[r²SCAN] TiB [Pnma], (010) plane strained biaxially by -2.4%: mean atomic volume = 10.2 Å^3/atom; vs measured: unstrained TiB (Pnma): volume 10.67 Å³/atom (diffraction)
[LDA] TiNBr [R-3m], (0001) plane strained biaxially by +0.75%: direction-averaged hole mass m_h (harmonic mean) = 0.838 m_e, total energy per atom referenced to zero strain = 1.364 meV atom⁻¹, mean in-plane normal stress in the tension-positive convention = 1.854 GPa
[optB86b-vdW] Li2PbGeS3Se [Cmm2], Cm configuration, 44% heteroatomic pairs (remark: doubtful: it includes the strain energy of another functional's geometry): energy difference ΔE with respect to the Cm arrangement having 50% dissimilar-atom pairs = 4.382 meV atom⁻¹
[GGA-PBEsol] CoNi4 [I4/mmm]: volumetric mass density = 9.418 g/cm³, average nearest-neighbor distance = 2.437 Å, a-axis length = 2.437 Å, lattice constant c = 17.44 Å, average nearest-neighbor distance at the 12-coordinate Co site = 2.442 Å